When In₅GaAs₃Sb₃ (No. 25) ((100) plane strained biaxially by -0.75%) is calculated with PBEsol, the R at 589 nm is 41.33 %, the refractive index at 589 nm is 3.933, the refractive index at 193 nm is 0.786 and the k at 193 nm is 2.159. When Tl5Sn3 (P4/mmm) is calculated with optB88-vdW, the ΔEf is 0.04 eV atom⁻¹. We ran v2-sregTM on CBr₂Se₄ (No. 33) and found that its hole conductivity effective mass (directional harmonic mean) is 2.190 mₑ. When ScCoF₆ (No. 148) (in the unit cell of TlCoF₆) is calculated with r2SCAN, the calculated E_gap is 0.00 eV. We ran HSEsol on a 2D form of SnHfS₂Se₂ (remark: doubtful: the gap is so narrow that the bands may be crossed or inverted) and found that its calculated lowest direct bandgap is 0.868 eV. We ran GFN1-xTB (tight binding) on Ti₃HfCN₃ (No. 123) and found that its Voigt–Reuss–Hill shear modulus is 116.6 GPa, its VRH Young's modulus is 297.8 GPa, its elastic stiffness constant C11 is 426.5 GPa, its elastic stiffness constant C12 is 142.9 GPa, its elastic stiffness constant C13 is 120.1 GPa and its elastic stiffness constant C33 is 388.0 GPa. When Hf3ScSb2 (P-4m2) is calculated with HSE06 (remark: doubtful: it includes the strain energy of another functional's geometry), the ΔEf is -0.51 eV atom⁻¹. When Ni₂Ru (No. 10) is calculated with PBEsol, the magnetic moment per atom is 0.07 μ_B/atom. When CaSnCd₂O₄ (No. 1) is calculated with HSE06 (remark: doubtful: it includes the strain energy of another functional's geometry), the E − E(Pmm2 ordering) is -20.77 meV per atom. When Al₂Ru (No. 123) is calculated with WC, the average DOS within approximately ±0.4 eV of the Fermi level is 0.404 states/eV per atom. When GaNbO₄ (gallium orthoniobate) (No. 13) is calculated with PBEsol, the mean atomic volume is 10.6 Å3/atom. In experiments on GaNbO4 (C2), the volume is 12.59 Å³/atom (diffraction). We ran evGW@r2SCAN on Ba₂AgLiTe₂F₂ (No. 115) (shear strain of +2.25% between the [001] and [100] directions) and found that its calculated E_gap is 3.70 eV. We ran r2SCAN on MgZr₂N (No. 12) and found that its ΔEf is -1.00 eV atom⁻¹. When Ga₆P₂AsSb₃ (No. 156) ((0001) plane strained biaxially by +1%) is calculated with MS-B86bl, the ΔE vs. the undeformed cell is 2.431 meV per atom and the average in-plane stress (tensile positive) is 1.493 GPa. When TiNb₃W₃Al (No. 146) (+1.5% uniaxial strain parallel to [112̄0]) is calculated with r2SCAN, the mean atomic volume is 16.7 Å3/atom. We ran SevenNet-l3i5 (machine-learned potential) on Li₂ZnGeO₄ (lithium zinc orthogermanate) (No. 121) and found that its ΔEf is -1.86 eV atom⁻¹. When Ga₄Al₂PSb₅ (No. 156) is calculated with r2SCAN, the a-axis lattice constant is 4.252 Å, the c-axis length is 21.07 Å, the crystallographic density Dx is 4.897 g/cm3 and the mean distance to the closest neighbouring atom is 2.581 Å. When As₄S₃ (tetraarsenic trisulfide) (No. 166) is calculated with LDA (remark: doubtful: it includes the strain energy of another functional's geometry), the ΔEf is -0.23 eV atom⁻¹. When TiCo₂B₄ (No. 71) is calculated with PET-OMat-S (machine-learned potential), the ΔEf is -0.61 eV atom⁻¹. When W3RuS4 (P-1) is calculated with PBEsol, the lowest q = 0 optical phonon frequency ν_opt (minus sign if imaginary) is 98.84 1/cm. When Ni4Ru3Al (Pmmm) (+0.75% biaxial strain in the (001) plane) is calculated with r2SCAN, the mean atomic volume is 12.1 Å3/atom. We ran HSE06 on Ba₂FePtO₆ (No. 225) ((110) plane strained biaxially by -0.8%) and found that its magnetic moment per atom is 0.60 μ_B/atom. We ran HSE06 on La₃Pd₂Ge₂ (No. 71) and found that its lowest q = 0 optical phonon frequency ν_opt (minus sign if imaginary) is 34.27 1/cm. We ran r2SCAN on HfZr₂N (No. 36) ((010) plane strained biaxially by -1.5%) and found that its maximum first-shell N–neighbour separation r_max is 2.328 Å and its relative change in the (010) interplanar spacing is 1.123 %.